Calculated properties

crystal; symmetry; system; method; remark; magnetic moment [μB/atom]; experiment
VLaSi3; P6_3/mmc; -; DFT (PBE); -; 0.0; -
PdCo; R-3m; -; DFT (PBE); -; 1.1; PdCo (phase not stated): saturation moment per atom = 1.16 μB
Co3Fe; Pm-3m; -; DFT (PBE); -; 1.9; -
Co5Ga2P; Pbam; -; DFT (PBE); -; 0.2; -
Mn6FePd; Pm-3; -; r2SCAN meta-GGA; not the ground state; 3.3; -
Nb2MnCa3O9; P-3m1; -; r2SCAN meta-GGA; -; 0.3; -
Ir12EuB6; R-3m; -; PBE+U; -; 0.4; -
VO; Pm-3m; on the lattice of NbO; r2SCAN meta-GGA; -; 0.2; -
Mn3Ni3Sn2; Amm2; -2.4% biaxial strain in the (001) plane; vdW-DF-C09; -; 0.8; unstrained Ni1.5Mn1.5Sn (alloy, Fm-3m): saturation moment per atom = 1 μB (3 K, SQUID M(H) extrapolated from 7 T to zero field)
V3NbO8; Cmmm; +6.75% shear strain between [001] and [100]; DFT (PBE); -; 0.3; -
MoKAsCl2; P-6m2; on the lattice of KTiAsCl2; DFT (PBE); -; 0.3; -
TiSiCSn; R3m; -; rev-vdW-DF2; -; 0.0; -